When a (001) slab of Fe₂GeO₅ in Cmcm (thickness t = 14.2 Å) is calculated with HSE12s, the largest spin moment on one atom is 4.230 μB.
When a (110) slab of GaMnB in Cmmm (thickness t = 8.3 Å) is calculated with r2SCAN meta-GGA, the surface energy is 1.73 J/m².
When a (100) slab of CuIr₂La₂ in Immm (thickness t = 6.4 Å) is calculated with r2SCAN meta-GGA (remark: doubtful), the density of states within about 0.2 eV of the Fermi level is 0.675 states/eV per atom.
We ran rVV10 on Ag2RhCl6 in R-3 and found that its formation energy is -0.69 eV per atom.
We ran DFT (PBEsol) on Ca4NiS6 in R-3c (remark: doubtful: the gap is so narrow that the bands may be inverted) and found that its mean electron effective mass is 0.37 electron masses.
When the (101) surface of MgTa4Rh5 in P4/mmm (11.4 Å film) is calculated with DFT (PBEsol), the density of states within about 0.2 eV of the Fermi level is 0.807 states/eV per atom.
We ran SG4 on a V(Zn)⁰ center in ordered Mg₀.₇₅Zn₀.₂₅La in P4/mmm (32-atom supercell, referenced to the pure elements) (remark: doubtful: it includes the strain energy of another functional's geometry) and found that its formation energy is 1.37 eV.
We ran r2SCAN meta-GGA on the (100) surface of Ag2TeI4 in I4/m (12.0 Å film) and found that its ionization potential is 6.28 eV.
When MoTi₅ in P1̄ is calculated with DFT-LDA, the theoretical band gap is 0.00 eV.
When Si₆CGe₅ in Pm is calculated with r2SCAN+SOC, the density of states within about 0.4 eV of the Fermi level is 0.060 states/eV per atom.
When a (110) slab of RuNb₅ in P4/mmm (thickness t = 9.1 Å) is calculated with DFT (PBEsol), the density of states within about 0.2 eV of the Fermi level is 1.117 states/eV per atom.
When Li substituting for Pd in TiPd2 in I4/mmm (1 in 18) is calculated with DFT (PBEsol), the substitution energy is 0.42 eV.
When a (010) slab of Al₂InP₃ in Cc (thickness t = 11.9 Å) is calculated with DFT (PBEsol), the surface energy is 0.84 J/m².
We ran r2SCAN meta-GGA on GaNi₂Ti in P4/mmm and found that its formation energy is -0.42 eV per atom. Experimentally, GaNi2Ti (Fm-3m) has a formation enthalpy of -170 kJ/mol (298 K, direct reaction calorimetry).
We ran r2SCAN meta-GGA on a Cl(S) center in GaCu₂AuS₄ in I4̄2m (1 in every 16 substituted) and found that its lattice constant a is 5.442 Å, its lattice constant c is 10.46 Å, its mean distance from the doped site to its 4 nearest neighbours is 2.643 Å and its change in volume per atom is 1.315 %.
We ran HSE06 hybrid DFT on Ga₂In₃AsSb₄ in P1 and found that its theoretical widest gap near the Fermi level is 0.280 eV and its theoretical gap between filled and empty levels is 0.280 eV.